DFT results

| Crystal | Symmetry | Case | Functional | Remark | Result | experimental value |
|---|---|---|---|---|---|---|
| trigonal TiSn3NbS10 | No. 156 | neutral sulfur vacancy (V_S) (site 1 of 10), 45-atom cell | HSEsol | - | density of states within about 0.4 eV of the Fermi level 0.164 states/eV per atom | - |
| V3Ni4Si4 | Immm | neutral Ni vacancy, 33-atom cell | r2SCAN | - | density of states within about 0.4 eV of the Fermi level 0.782 states/eV per atom | - |
| enargite-type Cu3SbS4 | - | substitutional bismuth impurity at the sulfur site (Bi_S) (site 3 of 3), 1 in 16 | HSE06 | - | density of states within about 0.4 eV of the Fermi level 0.251 states/eV per atom | - |
| ε-tricobalt nitride | - | - | LDA | - | density of states within about 0.4 eV of the Fermi level 1.230 states/eV per atom; spin polarisation near the Fermi level -55.80 %; largest spin moment on one atom 1.014 μB | - |
| trigonal Pd13Tl9 | No. 164 | - | PBEsol | - | density of states within about 0.4 eV of the Fermi level 0.365 states/eV per atom | - |
| hexagonal Zr5In3 | No. 193 | neutral indium vacancy (V_In), 32-atom cell | HISS | - | density of states within about 0.4 eV of the Fermi level 0.689 states/eV per atom | - |
| monoclinic Zr7C2N5 | No. 12 | neutral hydrogen at an interstitial site (H_i), 42-atom cell | r2SCAN+rVV10+SOC | - | density of states within about 0.4 eV of the Fermi level 0.276 states/eV per atom | - |
| FeAl | Pm-3m | - | HSE06 | - | density of states within about 0.4 eV of the Fermi level 0.752 states/eV per atom; spin polarisation near the Fermi level -83.27 %; largest spin moment on one atom 0.984 μB | ordered moment = 0 μB (for Fe) |
| cubic NbVF6 | No. 225 | substitutional hafnium impurity at the niobium site (Hf_Nb), 1 in 4 | LDA | not the ground state | density of states within about 0.4 eV of the Fermi level 0.600 states/eV per atom; spin polarisation near the Fermi level -17.05 %; net spin moment of the cell 8.994 μB; largest spin moment on one atom 2.301 μB | - |
| rhombohedral MnPdTe | No. 160 | substitutional iron impurity at the manganese site (Fe_Mn), 1 in 8 | rMS-RPBEl | - | density of states within about 0.4 eV of the Fermi level 0.193 states/eV per atom; spin polarisation near the Fermi level 41.39 %; net spin moment of the cell 1.351 μB; largest spin moment on one atom 4.262 μB | - |
| MgLaSn | P63/mmc | neutral C interstitial, 36-atom cell | r2SCAN | - | density of states within about 0.4 eV of the Fermi level 0.468 states/eV per atom | - |
| monoclinic pentavanadium octasulfide | No. 12 | substitutional gallium impurity at the sulfur site (Ga_S) (site 2 of 3), 12.5% Ga | PBEsol | - | density of states within about 0.4 eV of the Fermi level 0.627 states/eV per atom; spin polarisation near the Fermi level 12.10 %; net spin moment of the cell 1.549 μB; largest spin moment on one atom 1.363 μB | - |